Computed values

Cu7Co5 (Cmmm) by DFT (PBEsol) => longitudinal wave velocity of the polycrystalline aggregate 5.659 km s⁻¹, vt (polycrystal) 2.913 km s⁻¹, ΘD (elastic) 437.7 K
InCoZrMg (F-43m), lattice parameters set to MgZrIrIn values by optB86b-vdW => longitudinal wave velocity of the polycrystalline aggregate 4.438 km s⁻¹, vt (polycrystal) 2.290 km s⁻¹, ΘD (elastic) 291.7 K
Fe2In (P-3m1), on the lattice of Fe2Al by DFT (PBEsol) => longitudinal wave velocity of the polycrystalline aggregate 6.381 km s⁻¹, vt (polycrystal) 2.868 km s⁻¹, ΘD (elastic) 423.2 K
AlGa4P3As2 (Imm2) by DFT (PBEsol) => longitudinal wave velocity of the polycrystalline aggregate 5.750 km s⁻¹, vt (polycrystal) 3.326 km s⁻¹, ΘD (elastic) 397.3 K
V4N (Pm-3m) by MACE-MPA-0 (machine-learned potential) => longitudinal wave velocity of the polycrystalline aggregate 6.385 km s⁻¹, vt (polycrystal) 2.346 km s⁻¹, ΘD (elastic) 343.6 K
Pd7Pt3Fe2 (C2/m), lattice parameters set to Fe2Pt3Ni7 values by DFT (PBEsol) => longitudinal wave velocity of the polycrystalline aggregate 6.624 km s⁻¹, vt (polycrystal) 3.060 km s⁻¹, ΘD (elastic) 450.3 K
rock-salt lead monotelluride by DFT-LDA => longitudinal wave velocity of the polycrystalline aggregate 3.212 km s⁻¹, vt (polycrystal) 1.861 km s⁻¹, ΘD (elastic) 193.2 K; vs measured: longitudinal speed of sound = 2910 m/s (rock-salt, ultrasonic), transverse speed of sound = 1600 m/s, or 1.6 km/s (NaCl type), Debye temperature = 127 K (NaCl type, 298 K, diffraction, X-ray Debye-Waller factors)
PbO (plumbous oxide) (Fm-3m) by N12 => longitudinal wave velocity of the polycrystalline aggregate 3.737 km s⁻¹, vt (polycrystal) 1.902 km s⁻¹, ΘD (elastic) 244.2 K
Li2CuIn (F-43m) by MACE-MPA-0 (machine-learned potential) => longitudinal wave velocity of the polycrystalline aggregate 3.984 km s⁻¹, vt (polycrystal) 2.326 km s⁻¹, ΘD (elastic) 304.9 K
LiMgPtBi (F-43m), on the lattice of LiMgPtSb by MACE-MPA-0 (machine-learned potential) => longitudinal wave velocity of the polycrystalline aggregate 3.465 km s⁻¹, vt (polycrystal) 1.341 km s⁻¹, ΘD (elastic) 174.4 K
CrCd3 (Pm-3m) by MACE-MPA-0 (machine-learned potential) (remark: not the ground state) => longitudinal wave velocity of the polycrystalline aggregate 3.410 km s⁻¹, vt (polycrystal) 1.722 km s⁻¹, ΘD (elastic) 210.3 K
PaRu2In (Fm-3m) by PET-MAD-S 1.6 (machine-learned potential) => longitudinal wave velocity of the polycrystalline aggregate 4.223 km s⁻¹, vt (polycrystal) 1.979 km s⁻¹, ΘD (elastic) 252.8 K
Ca8Pt (Fm-3m) by DFT (PBEsol) => longitudinal wave velocity of the polycrystalline aggregate 3.711 km s⁻¹, vt (polycrystal) 2.051 km s⁻¹, ΘD (elastic) 203.2 K
Cu2YAl (Fm-3m) by PET-OMAD-S (machine-learned potential) => longitudinal wave velocity of the polycrystalline aggregate 4.429 km s⁻¹, vt (polycrystal) 1.798 km s⁻¹, ΘD (elastic) 239.5 K
coloradoite (mercury(II) telluride) by MACE-MPA-0 (machine-learned potential) => longitudinal wave velocity of the polycrystalline aggregate 2.796 km s⁻¹, vt (polycrystal) 1.406 km s⁻¹, ΘD (elastic) 140.8 K; vs measured: longitudinal speed of sound = 2.76 km/s (298 K), Debye temperature = 142 K (zinc blende, from elastic constants)
InGa2AlSb4 (Aem2) by SevenNet-l3i5+D3(BJ) (machine-learned potential) => longitudinal wave velocity of the polycrystalline aggregate 3.464 km s⁻¹, vt (polycrystal) 1.730 km s⁻¹, ΘD (elastic) 186.1 K
Co4RhTa (F-43m) by MACE-MPA-0 (machine-learned potential) => longitudinal wave velocity of the polycrystalline aggregate 5.649 km s⁻¹, vt (polycrystal) 2.881 km s⁻¹, ΘD (elastic) 414.4 K
IrGe (F-43m) by HSE06 hybrid DFT => longitudinal wave velocity of the polycrystalline aggregate 3.819 km s⁻¹, vt (polycrystal) 1.090 km s⁻¹, ΘD (elastic) 135.2 K; vs measured: IrGe (orthorhombic MnP-type, Pnma): Debye temperature = 158 K (ceramic, calorimetric, low-temperature specific heat fit below 6 K)
CoMo15 (Pm-3m) by EAM (force field) => longitudinal wave velocity of the polycrystalline aggregate 6.299 km s⁻¹, vt (polycrystal) 3.405 km s⁻¹, ΘD (elastic) 454.1 K
Co5Si6 (Immm) by DFT (PBEsol) => longitudinal wave velocity of the polycrystalline aggregate 6.810 km s⁻¹, vt (polycrystal) 3.146 km s⁻¹, ΘD (elastic) 475.3 K
AlGa2As2P (Imm2) by r2SCAN meta-GGA => longitudinal wave velocity of the polycrystalline aggregate 5.762 km s⁻¹, vt (polycrystal) 3.373 km s⁻¹, ΘD (elastic) 397.7 K
CoRh7 (Fm-3m) by PET-OMat-S (machine-learned potential) (remark: not the ground state) => longitudinal wave velocity of the polycrystalline aggregate 5.859 km s⁻¹, vt (polycrystal) 3.393 km s⁻¹, ΘD (elastic) 468.1 K
SnZnCa2 (Fm-3m) by DFT (PBEsol) => longitudinal wave velocity of the polycrystalline aggregate 4.279 km s⁻¹, vt (polycrystal) 2.603 km s⁻¹, ΘD (elastic) 290.4 K
In3GaP3Sb (Amm2) by r2SCAN meta-GGA => longitudinal wave velocity of the polycrystalline aggregate 4.706 km s⁻¹, vt (polycrystal) 2.628 km s⁻¹, ΘD (elastic) 292.3 K